Compound, Space group, System, Functional, Remark, Result, experiment
Ta3Ni4, I4/mmm, -0.8% biaxial strain in the (110) plane, EAM (force field), doubtful: it relaxed to a cell whose proportions differ from the given one's by over 8%, ΔE vs. the undeformed cell 1.570 meV atom⁻¹; average in-plane stress (tensile positive) -2.358 GPa, -
Cs2LiRhF6, Fm-3m, -, PET-MAD-S 1.6 (machine-learned potential), without LO-TO splitting, highest-frequency Γ mode without LO–TO splitting 480 1/cm, -
Co3CuAl4, P3m1, at the lattice parameters of Co3CuIn4, r²SCAN+rVV10, "doubtful: a control may not isolate what it is meant to, or may not be quite as described", total magnetic moment per atom 0.63 μB per atom, -
Y2Ag6Al, C2/m, -, LDA, -, density of states within about 0.2 eV of the Fermi energy 0.499 states/eV per atom, -
ordered ZrGa0.75Al0.25, Pmm2, -, PBEsol, -, density of states within about 0.2 eV of the Fermi energy 0.654 states/eV per atom; Hill-averaged shear modulus GH 66.64 GPa; Young's modulus (Voigt–Reuss–Hill average) 168.8 GPa; isotropic Poisson ratio (VRH) 0.266; longitudinal acoustic velocity (polycrystalline average) 5.641 km/s; transverse elastic wave velocity in the polycrystal 3.183 km/s, -
ZrMo3Se2Te6, P3m1, -, vdW-DF-cx, doubtful: it includes the strain energy of another functional's geometry, ΔEf -0.43 eV/atom, -
La2Pd2Cd, P4/mbm, -, PBEsol, -, ΔEf -0.73 eV/atom, -
YSiGe, P-6m2, ordered P-6m2 structure with 33% unlike-atom pairs, r²SCAN, -, relative energy vs. P6/mmm ordering 0.858 meV atom⁻¹, -
VNi2Te6, C2/m, -, LDA, -, density of states within about 0.2 eV of the Fermi energy 0.605 states/eV per atom; electron spin polarization in an energy window around EF 34.66 %; largest on-site spin moment 1.973 Bohr magnetons, -
alpha′-Ag3In, -, +3.6% uniaxial strain parallel to [111], r²SCAN, -, a 4.213 Å; ρ 9.750 g/cm³; mean NN distance 2.933 Å; minimum distance from Ag to its nearest neighbors 2.933 Å; maximum first-shell bond length around silver 3.024 Å; mean ε_trans -0.927 %, unstrained Ag3In (Pm-3m): a = 4.144 Å (diffraction)
Gd3Co2Zn, P4/mmm, at the lattice parameters of Lu3Co2Zn, PBEsol+DMFT, -, max. long-lived d moment (PM state) 0.320 Bohr magnetons; largest instantaneous d-shell magnetic moment 1.455 Bohr magnetons; m*/m_band 1.475, -
Mo2SnS2Se4, P3m1, -, r²SCAN+rVV10, without LO-TO splitting, highest-frequency Γ mode without LO–TO splitting 388 1/cm, -
2H-tungsten(IV) telluride, P63/mmc, at 1 gigapascals, TM, -, CBM effective mass 0.42 m₀, -
AgAu2Pb, Cmc21, -, PBEsol, -, Hill-averaged shear modulus GH 13.87 GPa; Young's modulus (Voigt–Reuss–Hill average) 39.56 GPa; isotropic Poisson ratio (VRH) 0.426; longitudinal acoustic velocity (polycrystalline average) 2.708 km/s; transverse elastic wave velocity in the polycrystal 0.971 km/s; θD from the mean sound velocity 121.0 K, -
Y5ZrZn6, Immm, -, r²SCAN, -, ΔEf -0.36 eV/atom, -
As4Se2S3, C2/c, "-3.6% uniaxial strain along [100], other dimensions held", HSE06+D3(BJ), -, CBM effective mass 0.51 m₀, -
ordered GaP0.5As0.5, Cm, under biaxial strain of +2% in the (010) plane, HSE06, -, calculated band gap Eg 1.62 eV, "unstrained GaP0.5As0.5 (alloy, F-43m): band gap = 2.0 eV (300 K)"
HfMo3N4, C2/m, -3% uniaxial strain parallel to [001], r²SCAN, -, V/N 10.3 A^3/atom, -
FePd8Cu2, C2/m, under biaxial strain of -1% in the (001) plane, EAM (force field), -, ΔE vs. the undeformed cell 2.125 meV atom⁻¹; average in-plane stress (tensile positive) -2.441 GPa, -
SrSn2Te3, Immm, -, LDA, -, CBM effective mass 0.11 m₀, -
Nb3W5, Im-3m, -3.6% biaxial strain in the (001) plane, PBEsol, -, V/N 15.6 A^3/atom, -
Sb3AlN2As2, P3m1, -, TASK, -, CBM effective mass 0.57 m₀, -
ordered In0.5Al0.5Sb, R3m, "+2% biaxial strain in (0001), no Poisson relaxation", PBEsol, -, ΔE vs. the undeformed cell 8.780 meV atom⁻¹; average in-plane stress (tensile positive) 2.114 GPa, -
HgIn4P4Te, R3m, -, r²SCAN, doubtful: the gap is so narrow that the bands may be crossed or inverted, calculated band gap Eg 0.02 eV, -
PAt3, R-3, at the lattice parameters of AsAt3, HSE06+D3(BJ), -, calculated lowest direct band-gap energy E_dir 2.043 eV, -
Ru2CoPt4Cu, P4/mmm, -, r²SCAN, -, density of states within about 0.2 eV of the Fermi energy 0.898 states/eV per atom; electron spin polarization in an energy window around EF -17.70 %; largest on-site spin moment 2.265 Bohr magnetons, -
MnGaGe, P4/nmm, ↑↓↑↓ spin stacking of (001) planes, r²SCAN, -, total magnetic moment per atom 0.00 μB per atom, "MnGaGe (P4/nmm): saturation moment per atom = 0.5533 μB (4.2 K, saturation magnetization)"
Li2CdSiS3Te, Cm, -, PBEsol+D3(BJ), doubtful: it includes the strain energy of another functional's geometry, ΔEf -0.90 eV/atom, -
InGa2BSb4, R3m, -, PET-OMat-S (machine-learned potential), -, Hill-averaged shear modulus GH 23.91 GPa; Young's modulus (Voigt–Reuss–Hill average) 61.63 GPa; elastic modulus C11 79.16 GPa; elastic modulus C12 31.68 GPa; elastic modulus C13 28.55 GPa; elastic modulus C33 104.6 GPa, -
Zr2PtRu3Si4, P-4m2, -, vdW-DF2, -, density of states within about 0.2 eV of the Fermi energy 0.669 states/eV per atom, -
Ag2Ni, P-3m1, -, PET-OMat-S (machine-learned potential), -, K0 113 GPa, -
bct indium metal, -, "+3% [001] uniaxial strain, lateral dimensions fixed", r²SCAN, -, density of states within about 0.2 eV of the Fermi energy 0.409 states/eV per atom; ⟨vF⟩ 16.16 10⁵ m/s, -